Boltzmann equation in r2SCAN gives HgBeTe2 [I-42d] an off-diagonal share of the lattice thermal conductivity at 300 K from r2SCAN Boltzmann transport of 5.13 %, a ratio of maximum to minimum directional lattice thermal conductivity at 300 K from the Boltzmann transport equation with the r2SCAN functional of 1.10, a minimum over directions of the lattice thermal conductivity κl at 300 K from r2SCAN Boltzmann transport of 1.59 W/(m K), a mean relative phonon linewidth at 300 K (BTE, r2SCAN) of 2.48 % and a κl,avg (300 K, phonon BTE, r2SCAN) of 1.69 W/(m K). Boltzmann equation in r2SCAN gives GaKSb4 [Pnma] an off-diagonal share of the lattice thermal conductivity at 300 K from r2SCAN Boltzmann transport of 5.31 %, a ratio of maximum to minimum directional lattice thermal conductivity at 300 K from the Boltzmann transport equation with the r2SCAN functional of 4.62, a minimum over directions of the lattice thermal conductivity κl at 300 K from r2SCAN Boltzmann transport of 0.64 W/(m K), a mean relative phonon linewidth at 300 K (BTE, r2SCAN) of 1.65 % and a κl,avg (300 K, phonon BTE, r2SCAN) of 1.42 W/(m K). Boltzmann equation in r2SCAN predicts that GaGeO3 [P-31m] has an off-diagonal share of the lattice thermal conductivity at 300 K from r2SCAN Boltzmann transport of 1.58 %, a ratio of maximum to minimum directional lattice thermal conductivity at 300 K from the Boltzmann transport equation with the r2SCAN functional of 1.49, a minimum over directions of the lattice thermal conductivity κl at 300 K from r2SCAN Boltzmann transport of 20.09 W/(m K), a mean relative phonon linewidth at 300 K (BTE, r2SCAN) of 1.28 % and a directionally averaged lattice contribution to the thermal conductivity at 300 K (DFT, r2SCAN) of 26.7 W/(m K). Boltzmann equation in r2SCAN+rVV10 gives CuHg2InSe4 [Cm] an off-diagonal share of the lattice thermal conductivity at 300 K from r2SCAN Boltzmann transport of 17.03 % and a mean relative phonon linewidth at 300 K (BTE, r2SCAN) of 6.96 %. Boltzmann equation in r2SCAN+rVV10 gives tetragonal bismuth chloride oxide [P4/nmm] an off-diagonal share of the lattice thermal conductivity at 300 K from r2SCAN Boltzmann transport of 3.51 %, a ratio of maximum to minimum directional lattice thermal conductivity at 300 K from the Boltzmann transport equation with the r2SCAN functional of 3.75, a minimum over directions of the lattice thermal conductivity κl at 300 K from r2SCAN Boltzmann transport of 1.41 W/(m K), a mean relative phonon linewidth at 300 K (BTE, r2SCAN) of 2.96 % and an average κ_lat (r2SCAN+vdW, 300 K) of 4.01 W/(m K). Measurements on it find a thermal conductivity of 1.2 W/(m K) (polycrystal, in the basal plane, 295 K). Boltzmann equation in r2SCAN predicts that Mg4VO5 [I4/m] has an off-diagonal share of the lattice thermal conductivity at 300 K from r2SCAN Boltzmann transport of 1.54 % and a mean relative phonon linewidth at 300 K (r2SCAN) of 0.7 %. Boltzmann equation in r2SCAN predicts that Ca2Hf3O8 [C2/m] has an off-diagonal share of the lattice thermal conductivity at 300 K from r2SCAN Boltzmann transport of 4.09 %, a ratio of maximum to minimum directional lattice thermal conductivity at 300 K from the Boltzmann transport equation with the r2SCAN functional of 1.73, a minimum over directions of the lattice thermal conductivity κl at 300 K from r2SCAN Boltzmann transport of 5.20 W/(m K), a mean relative phonon linewidth at 300 K (r2SCAN) of 1.8 % and a directionally averaged lattice contribution to the thermal conductivity at 300 K (DFT, r2SCAN) of 7.14 W/(m K). Boltzmann equation in r2SCAN predicts that Zn4SeS3 [P-43m] has an off-diagonal share of the lattice thermal conductivity at 300 K from r2SCAN Boltzmann transport of 1.00 %, a ratio of maximum to minimum directional lattice thermal conductivity at 300 K from the Boltzmann transport equation with the r2SCAN functional of 1.00, a minimum over directions of the lattice thermal conductivity κl at 300 K from r2SCAN Boltzmann transport of 21.05 W/(m K), a mean relative phonon linewidth at 300 K (BTE, r2SCAN) of 1.50 %, a κl,avg (300 K, phonon BTE, r2SCAN) of 21.05 W/(m K) and a direction-averaged κL (r2SCAN, 300 K, 20 nm grains) of 3.34 W/(m K).